Calculations on gamma-InSe in R3m with PBEsol+D3 yield a ΔEf of -0.52 eV per atom. When it is measured, the formation enthalpy is -118 kJ/mol (powder, 298 K, standard enthalpy from Barin's thermochemical tables). With OFR2, we obtain for AlGaO2Sr6 in Fm-3m a ΔEf of -1.24 eV per atom. With DFT-r2SCAN, we obtain for AgS4ScSn in Imma a ΔEf of -1.07 eV per atom. Calculations on AuCdKS2 in P2/c with SCAN+rVV10 (remark: doubtful: it includes the strain energy of another functional's geometry) yield a ΔEf of -0.85 eV per atom. With PET-OMat-S (machine-learned potential), we obtain for AgIrNi5Pt in I212121 a ΔEf of 0.08 eV per atom. With PET-MAD-S 1.6 (machine-learned potential), we obtain for Mg2NbPd3 in P4/mmm a ΔEf of -0.56 eV per atom. With vdW-DF3-opt2, we obtain for As2Ba4Cs3RbSb2 in I4mm (remark: doubtful: it includes the strain energy of another functional's geometry) a ΔEf of -0.79 eV per atom. Calculations on Hg3Se2Te in Cc with mBEEF (remark: doubtful: it includes the strain energy of another functional's geometry) yield a ΔEf of -0.22 eV per atom. With DFT-HSE06, we obtain for orthorhombic CoSe2 in Pnnm (remark: doubtful: it includes the strain energy of another functional's geometry) a ΔEf of -0.19 eV per atom. In the lab, CoSe2 (phase not stated) shows a formation enthalpy of -105.5 kJ/mol (298 K). With DFT-r2SCAN, we obtain for RuV5W4 in P4/mmm a ΔEf of -0.16 eV per atom. With PET-OMAD-S (machine-learned potential), we obtain for Cd3SSeTe in P63mc a ΔEf of -0.49 eV per atom. Calculations on Bi3In3S8 in R-3m with DFT-PBEsol yield a ΔEf of -0.40 eV per atom. Calculations on Ga2MgPt2Zn2 in R-3m with BEEF-vdW (remark: doubtful: it includes the strain energy of another functional's geometry) yield a ΔEf of -0.48 eV per atom. With MACE-MPA-0 (machine-learned potential), we obtain for Cu4RhTa in F-43m a ΔEf of -0.12 eV per atom. With r2SCAN+D3(BJ), we obtain for Au2N4TeSe in P1 a ΔEf of -0.02 eV per atom. Calculations on GeNb3Ta2 in Cmmm with DFT-r2SCAN yield a ΔEf of -0.16 eV per atom. With DFT-PBEsol, we obtain for AuGaS2 in Cc a ΔEf of -0.43 eV per atom. Calculations on Ca2O12Se2SiTi in C2 with MS1 (remark: doubtful: it includes the strain energy of another functional's geometry) yield a ΔEf of -2.09 eV per atom. With DFT-HSE06, we obtain for As2LaMgNi2 in P-3m1 (remark: doubtful: it includes the strain energy of another functional's geometry) a ΔEf of -0.92 eV per atom. With SCAN+rVV10, we obtain for AgAu3Ca2S8Si2 in P2 (remark: doubtful: it includes the strain energy of another functional's geometry) a ΔEf of -0.93 eV per atom. Calculations on Pt5WZn4 in P4/mmm with PET-OMAD-S (machine-learned potential) yield a ΔEf of -0.49 eV per atom. With vdW-DF-cx, we obtain for Pt4Ti in Imma (remark: doubtful: it includes the strain energy of another functional's geometry) a ΔEf of -0.66 eV per atom. Calculations on CdNaS3Sb in C2/c with PBEsol+D3(BJ) (remark: doubtful: it includes the strain energy of another functional's geometry) yield a ΔEf of -0.73 eV per atom. With PET-OMat-S (machine-learned potential), we obtain for Co3Mo4 in P6/mmm a ΔEf of -0.01 eV per atom.